Calculated properties

Compound & Space group & Case & Functional & Remark & Bulk modulus [GPa] & experimental value \\
\hline
monoclinic GeTi2O6 & C2, monoclinic & - & rigid-ion Morse (force field) & doubtful & 97 & - \\
orthorhombic Pt3Zn3SiSn & Amm2, orthorhombic & - & PET-OMAD-S (machine-learned potential) & - & 140 & - \\
cubic scandium nitride & Fm-3m, cubic & in the TiN lattice & LDA & - & 446 & ScN (Fm-3m): bulk modulus 221 GPa (powder, synchrotron XRD in a diamond anvil cell to 53.9 GPa) \\
tetragonal PbSnO2S & P4/mmm, tetragonal & - & PBEsol & - & 101 & - \\
Ta3NbRu4 & Pmmm & - & MACE-MPA-0 (machine-learned potential) & - & 211 & - \\
rhombohedral AuAg4 & R-3m, rhombohedral & - & PET-OMAD-S (machine-learned potential) & - & 123 & - \\
rock-salt ScP & Fm-3m & - & PBE & - & 98 & - \\
Co6PtPd & P4/mmm & - & EAM (force field) & - & 186 & - \\
Ga3P2As & Imm2 & - & PBEsol & - & 80 & - \\
tetragonal ZrSnTe & P4/nmm, tetragonal & in the ZrGeTe lattice & MACE-MPA-0 (machine-learned potential) & - & 169 & - \\
rhombohedral Ba2BiSbO6 & R-3, rhombohedral & - & PBE & doubtful: the cell is unstable against strain in DFT & 120 & - \\
tetragonal TiMoCo6 & P4/mmm, tetragonal & - & SevenNet-0 (machine-learned potential) & - & 193 & - \\
tetragonal In4PAs3 & I-42m, tetragonal & - & GFN1-xTB (tight binding) & - & 56 & - \\
WMoAl10 & P312 & - & PET-OMat-S (machine-learned potential) & - & 143 & - \\
orthorhombic LiNiP & Pnma, orthorhombic & - & PET-OMat-S (machine-learned potential) & - & 104 & - \\
cubic copper & Fm-3m, cubic & - & PBEsol & - & 164 & bulk modulus 137.8 GPa \\
orthorhombic Hg2BeSTe2 & Imm2, orthorhombic & - & PBEsol & - & 53 & - \\
anatase iridium oxide & - & - & r²SCAN & - & 214 & - \\
trigonal InGaAlP3 & P3m1, trigonal & - & SevenNet-l3i5 (machine-learned potential) & - & 64 & - \\
tetragonal SnGeO4 & P-42_1m, tetragonal & - & rigid-ion Morse (force field) & - & 244 & - \\
zinc-blende AlP & F-43m & - & PBEsol & - & 87 & bulk modulus 95 GPa \\
orthorhombic Sr2ScNbO6 & Amm2, orthorhombic & - & MACE-MPA-0 (machine-learned potential) & - & 123 & - \\
trigonal CSi5 & P3m1, trigonal & - & PET-OMat-S (machine-learned potential) & - & 99 & - \\
trigonal InGa3N3As & P3m1, trigonal & - & GFN1-xTB (tight binding) & - & 78 & - \\
tetragonal BaSrPb2O6 & P4/mmm, tetragonal & - & MACE-MPA-0 (machine-learned potential) & - & 106 & - \\
hexagonal close-packed ruthenium & - & 4 GPa & PBEsol & - & 370 & Ru (hcp, P63/mmc) at ambient pressure: bulk modulus 348 GPa (powder, 300 K, diamond-anvil cell x-ray diffraction) \\
FePtNi3 & I4mm & - & PET-OMat-S (machine-learned potential) & - & 197 & - \\
hexagonal Ba3FeN3 & P6_3/m, hexagonal & - & MACE-MPA-0 (machine-learned potential) & - & 45 & - \\
tetragonal Ga3As2Bi & I-4m2, tetragonal & in the Ga3P2Bi lattice & PET-OMAD-S (machine-learned potential) & - & 79 & - \\
tetragonal MnFeCo3Pt3 & P4mm, tetragonal & - & PET-OMat-S (machine-learned potential) & - & 129 & - \\
hexagonal Sc2InAlO6 & P-6m2, hexagonal & - & MACE-MPA-0 (machine-learned potential) & - & 164 & - \\
TaSiC2 & R3m & - & PET-OMAD-S (machine-learned potential) & - & 205 & - \\